DFT results

crystal  symmetry  system  functional  remark  result  experiment
B2 ZrRu  Pm-3m  -  DFT-PBE  -  mean atomic volume 17.5 Å³/atom  volume = 17.16 Å³/atom (diffraction)
cubic NbV intermetallic  Pm-3m  on the lattice of NbW  SCAN  -  theoretical bandgap energy 0.00 eV  -
monoclinic Li<sub>8</sub>SrCdB<sub>4</sub>O<sub>12</sub>  P2/m  -  DFT-PBEsol  doubtful: it includes the strain energy of another functional's geometry  E<sub>f</sub> -2.29 eV/atom  -
HfCoCuAl  Pmm2  on the lattice of TiCoCuAl  DFT-r2SCAN  -  nearest-neighbor distance averaged over all atoms 2.379 Å; average of the 12 shortest interatomic distances from the Hf site 2.686 Å  -
rock-salt ZrC  -  -  DFT-PBE  -  K<sub>0</sub> 223 GPa  bulk modulus = 223 GPa (cubic, polycrystal, 293 K)
tetragonal Al<sub>2</sub>PAs  P-4m2  -  DFT-PBEsol  -  cell parameter a 3.944 Å; unit-cell edge length c 5.580 Å; density 3.058 g/cc; nearest-neighbor distance averaged over all atoms 2.402 Å  -
HfZrSe2Te2  P-3m1  +3% biaxial strain in the (0001) plane  rSCAN  -  density of states N(E) averaged over approximately E<sub>F</sub> ± 0.2 eV 0.190 states/eV per atom  -
hexagonal SiSn  P-6m2  -  DFT-PBE  -  mean atomic volume 27.8 Å³/atom  -
trigonal niobium zirconium carbide Nb<sub>2</sub>ZrC<sub>3</sub>  P-3m1  -  DFT-PBE  -  E<sub>f</sub> -0.75 eV/atom  -
cubic SrF<sub>2</sub>  -  +2.4% biaxial strain in the (110) plane  AM05  -  mean atomic volume 16.7 Å³/atom  unstrained SrF2 (Fm-3m): volume = 16.26 Å³/atom (diffraction)
tetragonal MgGeO<sub>2</sub>  P4mm  -  LAK  -  electron effective mass m* 0.55 mₑ  -
rhombohedral lead hafnium titanium oxide Pb<sub>2</sub>HfTiO<sub>6</sub>  R3m  -  DFT-PBEsol  -  softest optical mode frequency at q = 0 (negative if unstable) -65.23 cm⁻¹  -
Pb2ZrTiO6  P4mm  -  DFT-PBEsol  without LO-TO splitting  ω<sub>max</sub>(Γ) 765 cm⁻¹  -
monoclinic hafnium zirconium titanium nitride HfZr<sub>3</sub>Ti<sub>2</sub>N<sub>6</sub>  Cm  -1% biaxial strain in the (001) plane  DFT-PBEsol  -  mean atomic volume 10.8 Å³/atom  -
Al3PAs2  I-4m2  +2.25% uniaxial strain along [100]  HSE06@PBE  -  theoretical minimum direct band gap 2.357 eV  -
C36 TiCo2  P63/mmc  +1% uniaxial strain along [0001]  DFT-PBEsol  -  net magnetization 0.17 μB per atom  -
orthorhombic tungsten molybdenum silicide WMo<sub>2</sub>Si<sub>6</sub>  C222  +1% uniaxial strain along [100]  DFT-PBEsol  -  softest optical mode frequency at q = 0 (negative if unstable) 169.8 cm⁻¹  -
orthorhombic Mg<sub>2</sub>Sn<sub>2</sub>STe<sub>3</sub>  Pmmm  +1.5% biaxial strain in the (001) plane  DFT-PBEsol  -  mean atomic volume 27.3 Å³/atom  -
monoclinic ZrSi<sub>5</sub>Ge<sub>6</sub>  C2  -  PET-OMAD-S (machine-learned potential)  without LO-TO splitting  ω<sub>max</sub>(Γ) 383 cm⁻¹  -
CuAu-ordered GaAlN<sub>2</sub>  P-4m2  -1.5% uniaxial strain along [001]  DFT-PBE  -  static dielectric constant κ 9.6  -
fcc Ni  -  -  DFT-PBE  doubtful  K<sub>0</sub> 206 GPa  bulk modulus = 186 GPa (fcc)
LuNi2B2C  I4/mmm  -  PW91  -  density of states N(E) averaged over approximately E<sub>F</sub> ± 0.2 eV 0.496 states/eV per atom  -
monoclinic indium gallium aluminum phosphide InGaAlP<sub>3</sub>  Cm  -1.6% biaxial strain in the (100) plane  GFN1-xTB (tight binding)  -  E(ε) − E(0) 5.075 meV/atom; direction-averaged in-plane stress σ<sub>ip</sub> (positive for tension) -2.217 GPa  -
trigonal SiGe  P3m1  -  DFT-PBEsol  -  density 3.933 g/cc; nearest-neighbor distance averaged over all atoms 2.389 Å; cell parameter a 3.911 Å; unit-cell edge length c 12.84 Å; average of the 4 shortest interatomic distances from the Si site 2.387 Å  -